First-principles data

Within hybrid DFT (HSE06), Mg4TiSnO8 (space group P2/m) is found to have a calculated band gap of 4.48 eV.

VNbTa2Si2 (space group Amm2, No. 38) (under 6 GPa) was studied in DFT (LDA), where its DOS within ~0.2 eV of EF equals 0.520 states/eV per atom.

Within DFT (r2SCAN), rock-salt calcium monoselenide (space group Fm-3m, No. 225) is found to have a mean atomic volume of 26.1 Å^3/atom.

TaGeSi (space group I4mm) was studied in DFT (PBEsol), where its mean atomic volume equals 15.1 Å^3/atom.

AuHg3 (space group Pm-3m) was studied in rSCAN, where its mean atomic volume equals 21.9 Å^3/atom.

Sr3CdPtO6 (space group R-3c, No. 167) was studied in DFT (PBE), where its heat of formation equals -1.98 eV/atom.

Within HSE06+D3(BJ), Sn2S3Se (space group Cm, No. 8) (Cm ordering, 42% unlike pairs) (remark: doubtful: it includes the strain energy of another functional's geometry) is found to have an energy difference ΔE with respect to the Cm arrangement having 38% dissimilar-atom pairs of -0.021 meV/atom.

Within GFN1-xTB (tight binding), Ga5P2As2Sb (space group R3m, No. 160) ((10-10) in-plane biaxial strain of -2.4%) is found to have a mean atomic volume of 23.6 Å^3/atom.

Within DFT (r2SCAN), MgGeN2 (space group R3m) is found to have a CBM effective mass of 0.16 m0.

WMoN2 (space group P-3m1, No. 164) (-1.5% (0001) biaxial strain, out-of-plane dimension fixed) was studied in DFT (PBEsol), where its DOS within ~0.2 eV of EF equals 0.424 states/eV per atom, its mean Fermi speed equals 7.637 10⁵ m/s, its strain energy equals 12.54 meV/atom and its half-trace of the in-plane stress tensor (compression negative) equals -14.29 GPa.

Within DFT (PBEsol), IrAgCuIn (space group Pmmm) (-2.25% biaxial strain in the (001) plane, other dimensions held) is found to have a DOS within ~0.2 eV of EF of 0.243 states/eV per atom, a mean Fermi speed of 7.247 10⁵ m/s and a strain energy of 22.83 meV/atom.

Within PET-OMat-S (machine-learned potential), double perovskite strontium magnesium tungstate (space group I4/m, No. 87) (uniaxially strained by +1.6% along [001]) is found to have a mean atomic volume of 13.0 Å^3/atom.

Within DFT (PBEsol), zabuyelite (dilithium carbonate) (space group C2/c, No. 15) ((001) in-plane biaxial strain of +1.6%) is found to have an εs of 5.7. Experimentally, unstrained Li2CO3 (C2/c) has a static permittivity of 4.9 (291 K, at 200 kHz).

W2CO (space group P-6m2, No. 187) was studied in WC, where its DOS within ~0.2 eV of EF equals 0.507 states/eV per atom and its mean Fermi speed equals 5.326 10⁵ m/s.

RbBa4Sb3O (space group I4/mcm, No. 140) ((001) in-plane biaxial strain of +1%) was studied in SevenNet-0 (machine-learned potential), where its mean atomic volume equals 38.9 Å^3/atom.

LiAlNb2O6 (space group Pmm2, No. 25) (under 6 GPa) was studied in MACE-MPA-0 (machine-learned potential), where its mean atomic volume equals 11.5 Å^3/atom.

Within DFT (PBEsol), GaAl5N6 (space group Pm) is found to have a mean atomic volume of 10.6 Å^3/atom.

Within rSCAN, TaPbGe2 (space group P-4m2) (remark: doubtful: it includes the strain energy of another functional's geometry) is found to have a heat of formation of 0.63 eV/atom.

In2ScBN4 (space group Cm, No. 8) was studied in DFT (PBE), where its calculated Eg (direct) equals 0.706 eV.

Within DFT (r2SCAN), CsCl-type thallium monochloride is found to have a mean atomic volume of 28.2 Å^3/atom. Experimentally, it has a volume of 29.68 Å³/atom (diffraction).

Within PBE0@PBE, Zn2HfSnO6 (space group R3) (+1.6% biaxial strain in the (11-20) plane) is found to have a calculated band gap of 5.14 eV.

IrPt2NiSi4 (space group Pm, No. 6) was studied in DFT (PBEsol), where its a-axis lattice constant equals 5.380 Å, its unit-cell parameter b equals 3.508 Å, its c-axis lattice parameter equals 5.896 Å, its calculated density equals 11.24 g/cm³, its mean nearest-neighbour (NN) spacing equals 2.367 Å and its β (conventional cell) equals 90.45 °.

cubic perovskite lead metastannate was studied in DFT (r2SCAN), where its calculated band gap equals 2.22 eV. In the lab, PbSnO3 (Fd-3m) shows a band gap of 2.8 eV (powder, UV-vis diffuse reflectance).

Within Stillinger-Weber (force field), 4H-zinc monosulfide (initial space group P63mc, form 1) is found to have a polycrystalline shear modulus in the Voigt-Reuss-Hill approximation of 22.20 GPa, a Young's modulus (Voigt–Reuss–Hill average) of 60.94 GPa, an elastic tensor component C11 of 110.9 GPa, an elastic tensor component C12 of 65.03 GPa, an elastic tensor component C13 of 63.13 GPa and an elastic tensor component C33 of 111.4 GPa. Measurements on ZnS (phase not stated) find a Young's modulus of 74.5 GPa (FLIR grade). Measurements on ZnS (β, F-43m) find a shear modulus of 31.8 GPa (polycrystal).

BST 50/50 (space group Fm-3m, No. 225) was studied in TPSS (remark: doubtful: it includes the strain energy of another functional's geometry), where its heat of formation equals -3.15 eV/atom.

Pt5Al3 (space group Pbam, No. 55) ((001) in-plane biaxial strain of -1.2%) was studied in PET-OMat-S (machine-learned potential), where its mean atomic volume equals 14.7 Å^3/atom.

Within GFN1-xTB (tight binding), Mo2S3Se (space group Pmm2, No. 25) ((010) in-plane biaxial strain of +3.6%) (remark: doubtful: it relaxed to a cell whose proportions differ from the given one's by over 8%) is found to have a calculated band gap of 0.33 eV. Experimentally, Mo2S3Se (alloy, P63/mmc) has an optical gap of 1.79 eV (1 layer, photoluminescence).

Within DFT (LDA), YAlBN3 (space group P3m1, No. 156) is found to have a calculated band gap of 1.75 eV.

Within DFT (r2SCAN), a sheet of CdSn3O4 (at the lattice parameters of PbSn3O4) (remark: doubtful) is found to have an ionization potential (IP) of 4.62 eV.

WMoS2Se2 (space group Cm, No. 8) (uniaxially strained by -0.8% along [010]) was studied in GFN1-xTB (tight binding), where its calculated Eg (direct) equals 1.535 eV. Experimentally, WMoS2Se2 (alloy, P63/mmc) has an optical gap of 1.74 eV (nanostructure, UV-Vis absorbance).

Within DFT (PBEsol), bismuth iron oxide (space group R3m, No. 160) (under 12 GPa) is found to have a mean atomic volume of 10.6 Å^3/atom. Measurements on BiFeO3 (R3c) at ambient pressure find a volume of 12.46 Å³/atom (298 K, diffraction).

Within MACE-MPA-0 (machine-learned potential), LaTiSc2O6 (space group I-42m, No. 121) is found to have a heat of formation of -3.24 eV/atom.